DFT results

compound  symmetry  case  functional  remark  result  observed
HfZr3O8  P1  -  AM05  -  hole mass (harmonic mean over directions) 1.808 m_e  -
nickel hydride (NiH)  Fm-3m, no. 225  (110) face, thickness t = 9.1 Å  r²SCAN  -  surface energy 1.8 J/m²  -
WCoB  Pnma, no. 62  -  GGA-PBEsol  -  lattice constant a 5.685 Å; lattice constant b 3.229 Å; lattice constant c 6.563 Å; density 13.98 g/cm³; mean distance to the nearest neighbour 2.170 Å; shortest distance between two atoms 2.075 Å  a = 5.745, b = 3.203, c = 6.652 Å (diffraction, on the paper's own axes), density 13.69 g/cm³
Cd3Se2S  Cc, no. 9  -  GGA-PBEsol  -  volume 27 Å³ per atom  -
selenium (Se)  P3121, no. 152  I on a lattice site, substitution level 1/27  PBE+D3  doubtful: it includes the strain energy of another functional's geometry  substitution energy 0.7 eV  -
Bi3SbTe6  Cm  sheet, 2 layers  MACE-MPA-0+D3(BJ) (machine-learned potential)  -  cleavage energy 0.5 J/m²  -
SiGe  Amm2  Ga substituting for Si (next to 4 Ge), under -1.2% of biaxial strain in the (100) plane ({110} on the underlying cubic axes), 1 in 16  PET-OMat-S (machine-learned potential)  -  substitution energy 0.2 eV  -
ZrV2N3  P-3m1, no. 164  -  GGA-PBEsol  -  density of states within about 0.2 eV of the Fermi level 0.676 states/eV per atom  -
CoPd(11-20) surface  R-3m, no. 166  thickness t = 6.7 Å  LDA  -  work function 4.7 eV  -
Ca3MgOF6  Pmn21, no. 31  -  SevenNet-0 (machine-learned potential)  -  highest zone-centre vibration of the computed cell 502.3 cm⁻¹; energy of mixing from Mg4OF6 and Ca4OF6 in the P42/nmc structure 17.64 meV/atom  -
rock salt niobium monocarbide  Fm-3m, no. 225  N dopant on a C site, 3.7% N substitution  r²SCAN  -  density of states within about 0.4 eV of the Fermi level 0.351 states/eV per atom  -
wurtzite boron nitride  -  Ti dopant on a B site, substitution level 1/24  GGA-PBE  -  lattice constant a 2.596 Å; lattice constant c 4.255 Å; mean distance from the doped site to its 4 nearest neighbours 1.889 Å; change in volume per atom 4.184 %  -